DFT results

crystal & space group & system & theory & remark & result & observed \\
\hline
Ca$_{4}$Pd$_{3}$Zn & Pmm2 & - & r2SCAN meta-GGA & - & near-Fermi-level density of states (DOS, window half-width ≈ 0.2 eV) 0.450 states/eV per atom & - \\
C3H6N6O5 & P21/c & at 3 GPa & HSE06+D3(BJ) & doubtful & m$_{e}$* 6.88 m_0 & - \\
K2AcBiTe4 & P2/m & - & r2SCAN meta-GGA & doubtful & m$_{e}$* 0.26 m_0 & - \\
Bi$_{4}$GeSe$_{3}$ & P2/c & - & r2SCAN meta-GGA & - & cell volume per atom 27.9 Å3/atom & - \\
HgGaBr$_{4}$ & P-1 & under biaxial strain of +1.5% in the (001) plane & rev-vdW-DF2 & - & strain energy 0.670 meV per atom; mean in-plane stress σ$_{∥}$ (positive = tensile) 0.307 GPa & - \\
Sn$_{3}$PbO$_{8}$ & Pm & biaxially strained by +2% in the (001) plane, cell otherwise fixed & MACE-MPA-0 (machine-learned potential) & doubtful: it relaxed to a cell whose proportions differ from the given one's by over 8% & strain energy 7.460 meV per atom; mean in-plane stress σ$_{∥}$ (positive = tensile) 4.311 GPa & - \\
LiGeBiS$_{3}$ & P3m1 & - & MS2 & - & ΔE$_{f}$ -0.59 eV atom⁻¹ & - \\
Mo$_{2}$O$_{2}$ICl$_{7}$ & P1 & under biaxial strain of +0.75% in the (100) plane & TPSSh & - & calculated bandgap 1.21 eV & - \\
nitronium nitrate (N2O5) & P63/mmc & at 1 GPa & rev-vdW-DF2 & - & cell volume per atom 11.2 Å3/atom & N2O5 (P63/mmc) at ambient pressure: volume = 11.89 Å³/atom (diffraction) \\
AgAlGeO$_{4}$ & C2 & - & MACE-MPA-0 (machine-learned potential) & - & polycrystalline transverse sound velocity 2.464 km/s; Θ$_{D}$ (elastic) 332.5 K & - \\
TcF6 & R-3 & - & r2SCAN+D3(BJ) & - & cell volume per atom 13.4 Å3/atom & - \\
Bi$_{2}$CF$_{2}$ & P-3m1 & - & SevenNet-0 (machine-learned potential) & without LO-TO splitting & highest optical phonon frequency at Γ 422 1/cm & - \\
OsIn$_{3}$ & P4$_{2}$/mnm & - & rSCAN & - & m$_{e}$* 0.56 m_0 & - \\
Fe2PtNiN (iron platinum nickel nitride) & P4/mmm, tetragonal & at 10 GPa & GGA-PBEsol & - & elastic tensor component C$_{13}$ 197.5 GPa; elastic tensor component C$_{33}$ 498.7 GPa; elastic tensor component C$_{44}$ 101.5 GPa; maximum atom-resolved spin moment 2.354 Bohr magnetons; ν (Hill average) 0.324; speed of sound (longitudinal, polycrystalline) 6.064 km/s & - \\
Sr$_{3}$RuO$_{6}$ & C2/m & - & PBEsol+DMFT & - & max. long-lived d moment (PM state) 1.484 Bohr magnetons; largest equal-time local magnetic moment of any d shell 2.125 Bohr magnetons; QP mass enhancement 2.369 & - \\
NiPd5Si3 & I-4m2 & -1.5% uniaxial strain along [100], other dimensions held & r2SCAN meta-GGA & - & calculated bandgap 0.00 eV & - \\
HfTaW$_{2}$Ge$_{2}$ & P4mm & - & PET-OMAD-S (machine-learned potential) & - & ΔE$_{f}$ -0.27 eV atom⁻¹ & - \\
Hf2Zr2CrN5 & Immm & spins alternating (001) planes & HSE06 hybrid DFT & - & magnetization M 0.00 μB/atom & - \\
Mg$_{3}$HfTi$_{2}$Pt$_{6}$ & Cmmm & - & GGA-PBEsol & - & magnetization M 0.09 μB/atom & - \\
Ca$_{2}$NiN$_{2}$ & C2/m & +0.5% [010] uniaxial strain & HISS & - & cell volume per atom 15.2 Å3/atom & unstrained Ca2NiN2 (I4/mmm): volume = 15.56 Å³/atom (297 K, diffraction) \\
In$_{3}$NAs$_{2}$ & P3m1 & under 2 GPa & r2SCAN meta-GGA & - & length of lattice vector a 4.012 Å; c lattice constant 20.01 Å; theoretical density 6.052 g cm⁻³; mean nearest-neighbour distance 2.389 Å; shortest In–X distance (X in the first shell) 2.152 Å; first-shell In bond distance (max.) 2.623 Å & - \\
BaOsGeO$_{6}$ & P312 & +2.4% shear, axes [1-100] and [11-20] & HSE06 hybrid DFT & - & calculated lowest direct band-gap energy E$_{dir}$ 1.572 eV; strain energy 1.815 meV per atom; shear stress 1.464 GPa & - \\
ordered Sn$_{0.5}$Ge$_{1.5}$Pb$_{3}$ & I-4m2 & under biaxial strain of +1.5% in the (001) plane & PET-MAD-S 1.6 (machine-learned potential) & - & strain energy 2.594 meV per atom; mean in-plane stress σ$_{∥}$ (positive = tensile) 0.769 GPa & - \\
In$_{3}$BAs$_{2}$Sb$_{2}$ & Pmm2 & - & WC & - & near-Fermi-level density of states (DOS, window half-width ≈ 0.2 eV) 0.141 states/eV per atom & - \\
Sc$_{5}$IrIn$_{4}$ & P4/mmm & - & LAK & doubtful: it includes the strain energy of another functional's geometry & ΔE$_{f}$ -0.60 eV atom⁻¹ & - \\
C$_{7}$H$_{7}$BrN$_{2}$S & P-1 & under 2 GPa & HSE06+D3 & - & cell volume per atom 10.6 Å3/atom & C7H7BrN2S (P-1) at ambient pressure: volume = 11.90 Å³/atom (100 K, diffraction) \\
Mg$_{2}$Sc$_{2}$Au & I4/mmm & - & HSE06 hybrid DFT & - & near-Fermi-level density of states (DOS, window half-width ≈ 0.2 eV) 0.467 states/eV per atom & - \\
SrGa$_{4}$Ge$_{3}$ & P4/mmm & - & GGA-PBEsol & - & ΔE$_{f}$ -0.14 eV atom⁻¹ & - \\
SrCaCoMoO6 & I-4 & - & PBEsol+DMFT & - & max. long-lived d moment (PM state) 2.788 Bohr magnetons; largest equal-time local magnetic moment of any d shell 2.837 Bohr magnetons & - \\
C$_{4}$H$_{6}$Cl$_{10}$Ge$_{4}$ & P-1 & -1% [010] uniaxial strain & HSE06+D3 & - & calculated lowest direct band-gap energy E$_{dir}$ 5.396 eV; strain energy 0.162 meV per atom; applied uniaxial stress (σ > 0 for tension) -0.109 GPa & - \\
SnTe$_{2}$ & R-3m & - & r2SCAN+D3(BJ) & - & cell volume per atom 31.7 Å3/atom & - \\
CrPd$_{8}$ & I4/mmm & spin-paired calculation & HSE06 hybrid DFT & doubtful: it includes the strain energy of another functional's geometry & ΔE vs. ferromagnetic start 2316 meV per Cr atom & - \\